Simulation summary

* hexagonal rubidium antimonide, (0001) surface plane, 11.1 Å slab: HSE06@PBE calculated electronic band gap 0.75 eV; vs lab value: Rb3Sb (cubic, Li3Bi type, Fm-3m): band gap 1.0 eV (p-type)
* CaSiGe in No. 160, (112̄0) surface plane, 7.8 Å slab: r2SCAN+D3(BJ) calculated electronic band gap 0.00 eV
* Zn2PBr in R3m, sheet, 3 layers: PBE+D2 (remark: doubtful: so small a gap may close between the k-points) calculated electronic band gap 0.02 eV
* Sc₄AlInN₆ in No. 5: HSEsol calculated electronic band gap 2.18 eV
* monoclinic AlGaO₃: PBEsol calculated electronic band gap 3.31 eV; vs lab value: AlGaO3 (alloy, R-3c): band gap 6.45 eV (film, XPS energy-loss onset)
* monoclinic zirconia, (001) surface plane, 5.2 Å slab: HSE06@PBE calculated electronic band gap 5.87 eV; vs lab value: bulk ZrO2 (P21/c): band gap 5.5 eV
* ordered In₀.₅Ga₀.₅S in No. 164, atomically thin sheet, number of layers: 1: PBE0@PBE calculated electronic band gap 3.56 eV
* ZrSnS₄ in No. 10: rSCAN calculated electronic band gap 0.00 eV
* Cd2SeTe in P3m1, (11-20) surface, 8.9 Å film: LDA calculated electronic band gap 1.35 eV
* Co₄Pd₃, thin (100)-oriented layer, ~10 Å thick ({211} of the parent cubic lattice), outermost Pd replaced by Ni: LDA calculated electronic band gap 0.00 eV
* WSeTe in No. 186, atomically thin sheet, number of layers: 1: PBE+rVV10L calculated electronic band gap 1.43 eV
* Na₂HCl, thin (112̄0)-oriented layer, ~7 Å thick ({110} of the parent cubic lattice), outermost Cl replaced by I: HSEsol calculated electronic band gap 4.27 eV
* monoclinic InGaO3 in C2/m, (100) surface, 12.7 Å film: PBE calculated electronic band gap 1.80 eV; vs lab value: bulk InGaO3 (β-Ga2O3 type, C2/m): band gap 3.3 eV (approximate)
* bismuth selenochloride in No. 62, (001) surface plane, 7.5 Å slab: HSE06@PBE calculated electronic band gap 2.55 eV
* CdHgIn₂Al₂O₈ in No. 6: HSE06@PBE calculated electronic band gap 1.86 eV
* PtNiSi₂ in No. 99, (110) surface plane, 6.9 Å slab: vdW-DF2 calculated electronic band gap 0.00 eV